Simulation summary

When RbTlS2O8 (R32, no. 155) is calculated with r²SCAN+rVV10, the ΔE_f is -1.55 eV/atom.
When Li4P2O7 (P-1) is calculated with DFT-HSE06, the ΔE_f is -2.47 eV/atom.
When Zn3AgLa2 (Fmmm, no. 69) is calculated with DFT-r2SCAN, the ΔE_f is -0.36 eV/atom.
We ran r²SCAN+rVV10 on HgCu2SiSeS3 (Cm, no. 8) and found that its ΔE_f is -0.46 eV/atom.
We ran DFT-r2SCAN on ZnNi2Sc2 (Immm, no. 71) and found that its ΔE_f is -0.49 eV/atom.
We ran DFT-r2SCAN on Ti3CAs (Cmcm, no. 63) and found that its ΔE_f is -1.03 eV/atom.
We ran DFT-r2SCAN on NiK2P2 (Cmcm, no. 63) and found that its ΔE_f is -0.58 eV/atom.
We ran r²SCAN+rVV10 on AlSe (P6_3/mmc, no. 194) and found that its ΔE_f is -0.82 eV/atom.
We ran DFT-r2SCAN on NaLiTe (Pnma) and found that its ΔE_f is -1.18 eV/atom.
We ran r²SCAN+rVV10 on Ag2ZnBr2Cl2 (C2) and found that its ΔE_f is -0.80 eV/atom.
When MnWB2 (Amm2, no. 38) is calculated with DFT-r2SCAN, the ΔE_f is -0.44 eV/atom.
When VK3O4 (I-42m, no. 121) is calculated with r²SCAN+rVV10, the ΔE_f is -2.34 eV/atom.
When Ga2FeMn (I4/mmm, no. 139) is calculated with r²SCAN+rVV10, the ΔE_f is -0.19 eV/atom.
We ran DFT-r2SCAN on SrCa2P2 (P-3m1) and found that its ΔE_f is -1.35 eV/atom.
When ordered Cd0.2Zn0.8O (I-4m2, no. 119) is calculated with DFT-HSE06, the ΔE_f is -1.41 eV/atom.
We ran DFT-r2SCAN on GaNi3La2 (R-3m, no. 166) and found that its ΔE_f is -0.32 eV/atom.
When MoB3 (R-3m, no. 166) is calculated with DFT-r2SCAN, the ΔE_f is -0.34 eV/atom.
We ran DFT-r2SCAN on IrLaGeSi2 (I4mm, no. 107) and found that its ΔE_f is -0.86 eV/atom.
We ran DFT-r2SCAN on PdBaGe2 (Cmcm, no. 63) and found that its ΔE_f is -0.65 eV/atom.
When Li4TeO5 (P-1, no. 2) is calculated with r²SCANh, the ΔE_f is -1.91 eV/atom.
When D022 Al3Ta (I4/mmm, no. 139) is calculated with DFT-r2SCAN, the ΔE_f is -0.37 eV/atom. Experiment gives Al3Ta (I4/mmm) a formation enthalpy of -95.3 kJ/mol (298 K, Knudsen effusion mass spectrometry).
We ran DFT-r2SCAN on Pt7Cu5 (Pmm2) and found that its ΔE_f is -0.13 eV/atom.
When AgF (Pm-3m) is calculated with DFT-r2SCAN, the ΔE_f is -1.13 eV/atom. Measurements on AgF (Fm-3m) find a formation enthalpy of -205 kJ/mol (at 298 K, from a thermochemical table).
We ran DFT-r2SCAN on ordered Hf0.5Ti2.5C2 (C2/m, no. 12) and found that its ΔE_f is -0.82 eV/atom.